Computed values

Within PET-OMAD-S (machine-learned potential), AlN2Ti (P4/mmm) is found to have a volume of 9.0 Å³ per atom. ClI2Rb3 (Cmcm) was studied in GGA-PBEsol, where its mean electronic relative permittivity equals 2.746 and its long-wavelength refractive index (mean over directions) equals 1.657. Within DFT-LDA, ordered Zr0.5Ti0.5S2 (Imma) is found to have a volume of 19.8 Å³ per atom. AlTi3 (P6_3/mmc) was studied in GGA-PBEsol (remark: without LO-TO splitting), where its top optical phonon equals 322 cm⁻¹. Measurements on ZnSe0.5Te0.5 (alloy, F-43m) find a band gap of 2.3 eV. Zn2SeTe (R-3m) was studied in TASK, where its calculated band gap equals 0.00 eV. O5Ta2 (Pmmn) (under biaxial strain of -3% in the (001) plane) was studied in GGA-PBEsol, where its lowest optical phonon at the zone centre (negative if imaginary) equals 17.42 cm⁻¹. Within r²SCAN, AgAl2NiRu (I4mm) (under biaxial strain of +0.75% in the (001) plane) (remark: doubtful: the average over energy may be far from the value at the Fermi level itself, and can even change the other way) is found to have a density of states within about 0.2 eV of the Fermi level of 0.379 states/eV per atom. Al2PdPt (P4/mmm) was studied in HSE12s, where its density of states within about 0.2 eV of the Fermi level equals 0.256 states/eV per atom, its mean Fermi velocity equals 11.89 10⁵ m/s, its shear modulus (Hill average) equals 48.08 GPa, its Young's modulus (Hill average) equals 132.6 GPa, its elastic constant C11 equals 209.2 GPa and its elastic constant C12 equals 172.2 GPa. Within GW (G0W0@HSE06), B2CaS6Si (P1) is found to have a calculated band gap of 4.45 eV. When CuO3Se (monoclinic, P21/c) at ambient pressure is measured, the ordered moment is 0.73 μB (for Cu, 1.5 K, neutron diffraction). CuO3Se (P-1) (8 GPa) was studied in DFT-LDA (remark: not the ground state), where its largest spin moment on one atom equals 0.569 μB. Pd4Si (Cmmm) was studied in r²SCAN, where its volume equals 15.2 Å³ per atom. Within vdW-DF3-opt2, F2HTl (R-3m) is found to have a lowest optical phonon at the zone centre (negative if imaginary) of 85.04 cm⁻¹. Within PBEsol+D3, Cs3HO4Se (P-43m) is found to have an energy of formation of -1.19 eV per atom. Within GGA-PBEsol, ZrNbAl4 (F-43m) is found to have a volume of 16.4 Å³ per atom. 2H-Te2W (P6_3/mmc) (+0.8% axial strain in the [0001] direction) was studied in r²SCAN+rVV10, where its lowest optical phonon at the zone centre (negative if imaginary) equals 20.44 cm⁻¹. Within mBEEF, Ta4CrRu3N4 (I4mm) is found to have a volume of 11.5 Å³ per atom. Within HSE, MnAu2Ga (Fm-3m) (remark: without LO-TO splitting) is found to have a top optical phonon of 170 cm⁻¹. Cu5Ge (R32) was studied in HSE, where its calculated band gap equals 0.00 eV. S4Se2Sn2Zr (Cm) was studied in HSE06+D3(BJ), where its mean electron mass equals 0.48 electron masses. Within r²SCAN, ordered Al2As0.5Sb0.5Bi (P2/m) is found to have a density of states within about 0.2 eV of the Fermi level of 0.425 states/eV per atom. Within r²SCAN, Br3Cl2Cs2ITh (Fmm2) is found to have a mean distance from Cl to its nearest neighbour of 2.662 Å. HfHgLaP3 (P2_1/m) (in the unit cell of LaHgHfAs3) was studied in GGA-PBEsol, where its density of states within about 0.4 eV of the Fermi level equals 0.235 states/eV per atom. Within HSE, ordered Sn0.25Si0.75 (Pmmn) (remark: without LO-TO splitting) is found to have a top optical phonon of 506 cm⁻¹. GaKSe2 (C2/c) was studied in HSE06+BSE, where its binding energy of the lowest direct exciton equals 0.744 eV and its refractive index at 589 nm with excitons equals 2.434. Within r²SCAN, AsBr3Sr3 (Pm-3m) is found to have a lowest optical phonon at the zone centre (negative if imaginary) of 37.22 cm⁻¹, a mean lattice thermal conductivity at 300 K of 2.215 W/(m K) and a mean lattice thermal conductivity at 300 K with a single isotope of each element of 2.225 W/(m K). Within HSE, Pb6STe6Zn (R3m) is found to have a density of 7.765 g/cm³. Within HSE, AgNaSeTe2 (C2/c) is found to have a hole mass (harmonic mean over directions) of 0.451 m_e and a highest zone-centre vibration of the computed cell of 208.8 cm⁻¹. Within GGA-PBEsol, GeO6SiSn (P312) (under biaxial strain of -3% in the (0001) plane) (remark: doubtful: two programs disagree under PBEsol) is found to have an energy relative to the unstrained cell of 28.15 meV/atom. In the lab, KNbO3 (P4mm) shows a volume of 12.98 Å³/atom (diffraction). Within SCAN, KNbO3 (P4mm) is found to have a volume of 12.9 Å³ per atom. AlNb2 (I4/mmm) was studied in r²SCAN (remark: without LO-TO splitting), where its top optical phonon equals 306 cm⁻¹. Within r²SCAN, IrLiO2 (R-3m) is found to have an energy of formation of -1.19 eV per atom. Within rVV10, Fe3CoPd2 (P4/mmm) (on the lattice of Fe3CoNi2) is found to have a density of states within about 0.2 eV of the Fermi level of 1.122 states/eV per atom, a spin polarisation near the Fermi level of 28.89 % and a largest spin moment on one atom of 2.502 μB.